DFT results

TiMnCu in P4/nmm; DFT-r2SCAN; maximum local moment m_max 3.71 μ_B; μ_0M_s 0.00 T; unsigned degree of spin polarisation at E_F 0.0 %; energy advantage of parallel spin alignment over the best alternative arrangement -234.5 meV per magnetic atom
CrVO4 in Cc; DFT-PBE; maximum local moment m_max 2.04 μ_B; μ_0M_s 0.00 T; energy advantage of parallel spin alignment over the best alternative arrangement -6 meV per magnetic atom [expt.: CrVO4 (CrVO4 type, Cmcm): ordered moment = 2.1 μB (for Cr, neutron diffraction)]
Cr(OH)3 in P1; r2SCAN+rVV10; maximum local moment m_max 2.39 μ_B; μ_0M_s 0.00 T; energy advantage of parallel spin alignment over the best alternative arrangement -16 meV per magnetic atom
FeO in C2/c; DFT-HSE06; maximum local moment m_max 3.39 μ_B; μ_0M_s 0.00 T; energy advantage of parallel spin alignment over the best alternative arrangement -54 meV per magnetic atom [expt.: FeO (Fm-3m): ordered moment = 4.03 μB (for Fe, for the composition Fe₀.₉₉O, at 8 K, by neutron diffraction, on a powder)]
RaFeO3 in P63mc; r2SCAN+U; maximum local moment m_max 3.82 μ_B; μ_0M_s 0.00 T; energy advantage of parallel spin alignment over the best alternative arrangement -22 meV per magnetic atom
GdInO3 in P63cm; DFT-r2SCAN (remark: the magnetic order is undecided); maximum local moment m_max 6.87 μ_B; μ_0M_s 0.38 T; energy advantage of parallel spin alignment over the best alternative arrangement -3 meV per magnetic atom
LiTi2Cl6 in C2; r2SCAN+U+rVV10; maximum local moment m_max 1.42 μ_B; μ_0M_s 0.00 T; energy advantage of parallel spin alignment over the best alternative arrangement -2 meV per magnetic atom
FeTe in P42/mmc; DFT-r2SCAN; maximum local moment m_max 3.28 μ_B; μ_0M_s 0.00 T; unsigned degree of spin polarisation at E_F 0.0 %; energy advantage of parallel spin alignment over the best alternative arrangement -103.4 meV per magnetic atom [expt.: FeTe (P4/nmm): ordered moment = 2 μB (for Fe)]
ThMn in Pm-3m; DFT-r2SCAN; maximum local moment m_max 4.02 μ_B; μ_0M_s 0.77 T; unsigned degree of spin polarisation at E_F 49 %; energy advantage of parallel spin alignment over the best alternative arrangement 47 meV per magnetic atom
ThIn in Cmcm; DFT-r2SCAN (remark: the magnetic order is undecided); maximum local moment m_max 0.12 μ_B; μ_0M_s 0.06 T; unsigned degree of spin polarisation at E_F 32 %; energy advantage of parallel spin alignment over the best alternative arrangement 3 meV per magnetic atom
Mn3Cl8 in C2/m; r2SCAN+rVV10 (remark: the magnetic order is undecided); maximum local moment m_max 4.36 μ_B; μ_0M_s 0.14 T; unsigned degree of spin polarisation at E_F 17 %; energy advantage of parallel spin alignment over the best alternative arrangement -10.3 meV per magnetic atom
Cu2MgNi2O5 in C2/m; DFT-r2SCAN; maximum local moment m_max 1.54 μ_B; μ_0M_s 0.00 T
CoZnH3 in Pm-3m; DFT-r2SCAN; maximum local moment m_max 0.91 μ_B; μ_0M_s 0.00 T; energy advantage of parallel spin alignment over the best alternative arrangement -50 meV per magnetic atom
Ce4U3O12 in P-3m1; r2SCAN+U (remark: the magnetic order is undecided); maximum local moment m_max 1.73 μ_B; μ_0M_s 0.41 T; energy advantage of parallel spin alignment over the best alternative arrangement 0.0 meV per magnetic atom
La4NiPbSb3 in Immm; DFT-r2SCAN; maximum local moment m_max 0.51 μ_B; μ_0M_s 0.00 T; unsigned degree of spin polarisation at E_F 0.0 %; energy advantage of parallel spin alignment over the best alternative arrangement -5 meV per magnetic atom
RbCr5Te4Se4 in C2/m; DFT-r2SCAN; maximum local moment m_max 3.01 μ_B; μ_0M_s 0.49 T; energy advantage of parallel spin alignment over the best alternative arrangement 4 meV per magnetic atom
KRuO3 in R-3c; r2SCAN+rVV10; maximum local moment m_max 1.37 μ_B; μ_0M_s 0.00 T; energy advantage of parallel spin alignment over the best alternative arrangement -263 meV per magnetic atom
LiFe2F6 in Cmmm; r2SCAN+U; maximum local moment m_max 4.08 μ_B; μ_0M_s 0.46 T; energy advantage of parallel spin alignment over the best alternative arrangement -41 meV per magnetic atom
TiV2Sn in Fm-3m; DFT-r2SCAN; maximum local moment m_max 2.43 μ_B; μ_0M_s 0.00 T; energy advantage of parallel spin alignment over the best alternative arrangement -551 meV per magnetic atom
CoVCl6 in R-3; r2SCAN+U+rVV10 (remark: the magnetic order is undecided); maximum local moment m_max 2.65 μ_B; μ_0M_s 0.00 T; energy advantage of parallel spin alignment over the best alternative arrangement -13 meV per magnetic atom
V2BO4 in Imm2; DFT-PBE; maximum local moment m_max 0.83 μ_B; μ_0M_s 0.00 T; unsigned degree of spin polarisation at E_F 0.0 %; energy advantage of parallel spin alignment over the best alternative arrangement -12 meV per magnetic atom
MgVO3 in R3c; DFT-r2SCAN; maximum local moment m_max 0.81 μ_B; μ_0M_s 0.24 T; unsigned degree of spin polarisation at E_F 100 %; energy advantage of parallel spin alignment over the best alternative arrangement 11.8 meV per magnetic atom
Gd3(OH)3S3·H2O in Cm; r2SCAN+rVV10; maximum local moment m_max 6.89 μ_B; μ_0M_s 0.00 T; energy advantage of parallel spin alignment over the best alternative arrangement -2 meV per magnetic atom
LiSrGdTe3 in Cmcm; DFT-PBE; maximum local moment m_max 6.91 μ_B; μ_0M_s 0.00 T; energy advantage of parallel spin alignment over the best alternative arrangement -3 meV per magnetic atom
Ag6V2F9 in C2/c; r2SCAN+U (remark: the magnetic order is undecided); maximum local moment m_max 1.48 μ_B; μ_0M_s 0.19 T; unsigned degree of spin polarisation at E_F 74 %; energy advantage of parallel spin alignment over the best alternative arrangement 0.0 meV per magnetic atom
Nd2FeAlO6 in P21/c; r2SCAN+U (remark: 4f moments left out); maximum local moment m_max 3.92 μ_B; energy advantage of parallel spin alignment over the best alternative arrangement -180 meV per magnetic atom
MnReBr2Cl4 in C2; r2SCAN+U; maximum local moment m_max 4.48 μ_B; μ_0M_s 0.00 T; energy advantage of parallel spin alignment over the best alternative arrangement -11 meV per magnetic atom
LaCuO2Br in Cmcm; r2SCAN+rVV10; maximum local moment m_max 0.64 μ_B; μ_0M_s 0.00 T; energy advantage of parallel spin alignment over the best alternative arrangement -5 meV per magnetic atom
cubic antifluorite K2IrCl6; DFT-PBE; maximum local moment m_max 0.52 μ_B; μ_0M_s 0.05 T; unsigned degree of spin polarisation at E_F 98 %; energy advantage of parallel spin alignment over the best alternative arrangement 19 meV per magnetic atom [expt.: ordered moment = 0.8 μB (for Ir)]
CoNi3H in Pm-3m; DFT-r2SCAN; maximum local moment m_max 2.23 μ_B; μ_0M_s 0.00 T; unsigned degree of spin polarisation at E_F 0.0 %; energy advantage of parallel spin alignment over the best alternative arrangement -27 meV per magnetic atom
CaFeCo2B2 in Cmmm; DFT-r2SCAN; maximum local moment m_max 2.00 μ_B; μ_0M_s 0.36 T; unsigned degree of spin polarisation at E_F 4 %; energy advantage of parallel spin alignment over the best alternative arrangement 26 meV per magnetic atom
ScMnSi in Pnma; DFT-r2SCAN; maximum local moment m_max 3.36 μ_B; μ_0M_s 0.00 T; unsigned degree of spin polarisation at E_F 0.0 %; energy advantage of parallel spin alignment over the best alternative arrangement -123 meV per magnetic atom